Calculated properties

| Compound | Space group | measured | Method | Volume [Å³/atom] |
|---|---|---|---|---|
| strontium sulfoapatite (Sr10(PO4)6S) | - | volume 14.65 Å³/atom (diffraction) | DFT (r2SCAN) | 14.7 |
| Cu2CdSnTe3S | Cm | - | r2SCAN+rVV10 | 27.3 |